Calculations on RbBaHgBi (space group F-43m, No. 216) with WC yield an E_f of -0.60 eV atom⁻¹. With SOGGA, we obtain for RuPdAs (space group F-43m, No. 216) a V/N of 15.4 Å^3/atom. With HSE12s, we obtain for Ti3Cu (space group Fm-3m, No. 225) (remark: doubtful: the cells may be in different spin or electronic states, so their differences needn't come from the stated change) a net magnetic moment μ of 1.27 Bohr magnetons per atom. Calculations on NbPd2 (space group Immm, No. 71) with PET-MAD-S 1.6 (machine-learned potential) yield a V/N of 15.6 Å^3/atom. Calculations on MgAu2Al (space group P63/mmc, No. 194) with PET-OMat-S (machine-learned potential) yield a frequency of the lowest Γ-point optical mode (negative values denote imaginary frequencies) of 12.44 1/cm. With SCAN+rVV10, we obtain for SrAgP (space group P63/mmc, No. 194) a V/N of 22.9 Å^3/atom. Experimentally, it has a volume of 23.09 Å³/atom (diffraction). With r²SCAN, we obtain for La2InCuSi2 (space group P-6m2) a density of 5.988 g/cm³, an average nearest-neighbour interatomic distance of 2.733 angstrom, a cell parameter a of 4.323 angstrom, a lattice parameter c of 8.781 angstrom and an avg. NN distance at the In site (3 neighbors) of 2.496 angstrom. With r²SCAN, we obtain for HIrSSe (space group R3m) a calculated band-gap energy of 1.65 eV. With PET-OMat-S (machine-learned potential), we obtain for TiWCu2Ge4 (space group P4mm, No. 99) a frequency of the lowest Γ-point optical mode (negative values denote imaginary frequencies) of 81.41 1/cm. With PBEsol, we obtain for CaRu2S2O4 (space group C2, No. 5) (remark: doubtful) a mean separation ⟨d⟩ between oxygen and its 2 closest neighbors of 1.940 angstrom and a mean separation ⟨d⟩ between sulfur and its 2 closest neighbors of 2.310 angstrom. With PET-MAD-S 1.6 (machine-learned potential), we obtain for Ga2AlBSb4 (space group R3m, No. 160) (remark: without LO-TO splitting) a highest phonon wavenumber at q = 0 (without LO–TO splitting) of 538 1/cm. With r²SCAN, we obtain for NbMo2Si6 (space group C222, No. 21) a V/N of 13.7 Å^3/atom. With MACE-MPA-0 (machine-learned potential), we obtain for Zr3N (space group P6322, No. 182) a V/N of 18.2 Å^3/atom. With LDA, we obtain for Mg2ZrRh4Ge (space group P4/mmm, No. 123) a DOS within ~0.2 eV of EF of 0.278 states/eV per atom. Calculations on Ta2CoAl3 (space group R-3m) (at 5 GPa) with r²SCAN yield a ρ(300 K) of 36.0 micro-ohm cm. With HSE06, we obtain for AlB3N3Sb (space group R3m, No. 160) a calculated band-gap energy of 0.00 eV.